Simulation summary

compound	symmetry	case	functional	remark	volume per atom [Å3/atom]	expt.
Pb7S3Se4	R3m, #160	-	PET-OMAD-S (machine-learned potential)	-	27.2	-
TiCaF6	Fm-3m, #225	ε_[110] = +2%, uniaxial	SevenNet-l3i5 (machine-learned potential)	-	18.1	unstrained TiCaF6 (R-3m): volume 16.99 Å³/atom (diffraction)
CaTi2N3	Immm	-	r2SCAN+SOC	-	11.9	-
Y2NiZn	P4/mmm	-	r2SCAN meta-GGA	-	20.8	-
BiSnAu	P3m1, #156	-	r2SCAN meta-GGA	-	26.8	-
In3Se2S2	C2/m, #12	(001)-plane biaxial strain: -3%	r2SCAN+D3(BJ)	-	22.6	-
Mg3Zr2Ge	Pmm2, #25	-	MACE-MPA-0 (machine-learned potential)	-	20.7	-
SnPb2Mg2S5	R3m, #160	ε_[0001] = -2.4%, uniaxial	r2SCAN+rVV10+SOC	-	22.1	-
SnCdTeO6	P312, #149	-	r2SCAN0	-	12.7	-
CoCuPd8	Cmmm	-	r2SCAN meta-GGA	-	14.3	-
W2BiLiO8	I-4, #82	-	r2SCAN meta-GGA	-	12.8	-
ordered Ta0.5Nb0.5Al2	F-43m, #216	-	SCAN	-	15.6	-
V2PtS4Se2	C2/m, #12	-	r2SCAN+D3(BJ)	-	18.3	-
ordered Mg0.4Zn0.6S0.2Se0.8	R3m, #160	-	r2SCAN meta-GGA	-	23.4	-
InSeH	P1	-	HSE06+D3(BJ)	-	23.3	-
A15 Ta3Ge	Pm-3n, #223	-	DFT (PBEsol)	-	16.7	-
Al2ZnHf	I4/mmm, #139	-	SevenNet-l3i5 (machine-learned potential)	-	17.1	-
CuIr2W	I4/mmm, #139	-	r2SCAN+SOC	-	14.0	-
Mg2PdNi	P4/mmm	-	r2SCAN meta-GGA	-	14.7	-
ordered W1.5Mo1.5Al	P-4m2, #115	-	EAM (force field)	doubtful: it relaxed to a cell whose proportions differ from the given one's by over 8%	16.2	-
Ni2PdHfGe2	P4mm, #99	(001)-plane biaxial strain: +1%	DFT-LDA	-	14.1	-
InGaAl2N4	R-3m	-2% uniaxial strain along [0001]	r2SCAN meta-GGA	-	9.5	-
IrSi2	Pnnm, #58	-	HSE06 hybrid DFT	-	15.3	-
SnNi6As	P4/mmm, #123	-	DFT (PBEsol)	-	11.7	-
SrRu2O6	P-31m	+1.6% biaxial strain in the (10-10) plane	optB88-vdW	-	14.1	-
GaBr2I	P-1, #2	-	BEEF-vdW	-	42.1	-
TaZrY2As2	Immm, #71	-	r2SCAN meta-GGA	-	21.3	-
Cu3N	Pm-3m	+1.5% uniaxial strain along [111]	r2SCAN meta-GGA	-	13.6	unstrained Cu3N (Pm-3m): volume 13.87 Å³/atom (diffraction)
PbBeSb2	I-42d, #122	(100)-plane biaxial strain: +2%	PET-OMAD-S (machine-learned potential)	-	29.0	-
Ta2CaO6	C2/m, #12	-	DFT (PBEsol)	-	13.7	Ta2CaO6 (Pnma): volume 12.41 Å³/atom (diffraction)
Cd3Ga3As3SeS2	Cm	-	r2SCAN meta-GGA	-	24.4	-
TiV2Ru	Immm	-	HSE12s	-	13.6	-